SrTe, (001) film, about 13 Å thick, with Ba for the outermost Sr | HSE06@PBE | computed direct band gap 2.339 eV
Cl4 Mn1 Na2 in Pbam, no. 55 | MACE-MPA-0 (machine-learned potential) | cell volume per atom 23.4 Å3/atom; vs lab value: volume = 22.66 Å³/atom (diffraction)
RbKCl2 in P4/mmm, Ba substituting for K, 1 in 8 | PBE+D3(BJ) (remark: doubtful: it includes the strain energy of another functional's geometry) | energy of substitution 1.15 eV
B8 magnesium telluride (10-10), 18.3 Å slab | DFT-LDA | ionization potential (IP) 5.81 eV
chalcopyrite AgGaS2 in I-42d, (110) surface, 14.0 Å film | r2SCAN+D4 | surface energy σ 0.59 J/m2
pyrite-type palladium diselenide (0 1 0), 6.3 Å slab | DFT (PBE) | avg. NN distance r_NN 2.488 Å | slab thickness between the outermost nuclei 4.828 Å | shortest interatomic distance 2.457 Å
ordered TaAs0.5P0.5 in P-6m2, no. 187 | DFT (PBEsol) | cell parameter a 3.324 Å | lattice parameter c 6.780 Å | density 11.97 g/cm3 | avg. NN distance r_NN 2.538 Å | shortest interatomic distance 2.516 Å
ferroelectric orthorhombic zirconia (1 0 0), 5.3 Å slab | revPBE | ionization potential (IP) 6.89 eV